Computed values

orthorhombic Rb4AuI3 (space group Cmmm) was studied in PBEsol+D3, where its volume per atom equals 45.8 Å^3/atom.
tetragonal YLuHgO2 (space group I4mm) was studied in optPBE-vdW, where its volume per atom equals 18.4 Å^3/atom.
1T-VS2 was studied in r2SCAN+D3(BJ), where its volume per atom equals 17.4 Å^3/atom.
rhombohedral PbSnTe2 (space group R3m) (+2.4% uniaxial strain parallel to [1-100]) was studied in HSE06, where its volume per atom equals 35.3 Å^3/atom.
Within TM, tetragonal Pd2CuSn (space group I4/mmm) is found to have a volume per atom of 15.1 Å^3/atom.
Within r2SCAN+SOC, WZn2Ag (space group P4/mmm) is found to have a volume per atom of 15.0 Å^3/atom.
Within SCAN+rVV10, orthorhombic La2NiCu (space group Amm2) is found to have a volume per atom of 23.4 Å^3/atom.
Within HSE06, orthorhombic NiSi (space group Pmmn) is found to have a volume per atom of 11.3 Å^3/atom. Measurements on NiSi (Pnma) find a volume of 12.15 Å³/atom (diffraction).
monoclinic YCuSe2 (space group C2/m) was studied in PBEsol, where its volume per atom equals 22.1 Å^3/atom.
ZrTaNb2 (space group Fm-3m) was studied in PET-OMAD-S (machine-learned potential), where its volume per atom equals 18.4 Å^3/atom.
orthorhombic CrNbC2 (space group Pmm2) was studied in MACE-MPA-0 (machine-learned potential), where its volume per atom equals 10.0 Å^3/atom.
Within SCAN+rVV10, tetragonal BeAg2Br4 (space group I-42m) is found to have a volume per atom of 27.9 Å^3/atom.
Within r²SCAN, orthorhombic SrAg2InGe (space group Imm2) is found to have a volume per atom of 23.4 Å^3/atom.
Within PBEsol, orthorhombic Ir3PtAl4 (space group Pmmm) is found to have a volume per atom of 13.6 Å^3/atom.
cubic LiNbIrTl (space group F-43m) was studied in PET-MAD-S 1.6+D3(BJ) (machine-learned potential), where its volume per atom equals 16.1 Å^3/atom.
Within PET-OMat-S (machine-learned potential), orthorhombic Nb3B4 (space group Immm) is found to have a volume per atom of 10.6 Å^3/atom. Measurements on Nb3B4 (Immm) find a volume of 10.97 Å³/atom (diffraction).
rhombohedral PdCu2Sn4 (space group R-3m) was studied in PBEsol, where its volume per atom equals 20.0 Å^3/atom.
Within rVV10, trigonal Zr2SSeTe2 (space group P3m1) is found to have a volume per atom of 27.8 Å^3/atom.
Within PBEsol, monoclinic Sr2AgAuO4 (space group C2/m) ((100) biaxial strain, ε = -0.5%) is found to have a volume per atom of 15.2 Å^3/atom.
monoclinic Rb2AgInBr4 (space group P2/m) was studied in PBEsol, where its volume per atom equals 33.7 Å^3/atom.
Within PBEsol, monoclinic CaC2-III is found to have a volume per atom of 15.6 Å^3/atom. In experiments on CaC2 (P-1), the volume is 16.32 Å³/atom (diffraction).
hexagonal antiperovskite Ba3NSb (space group P63/mmc) was studied in PBEsol, where its volume per atom equals 31.7 Å^3/atom.
Within HISS, rhombohedral HfGeS2 (space group R-3m) is found to have a volume per atom of 22.2 Å^3/atom.
Ca2AgSi (space group Fm-3m) was studied in r²SCAN, where its volume per atom equals 23.7 Å^3/atom.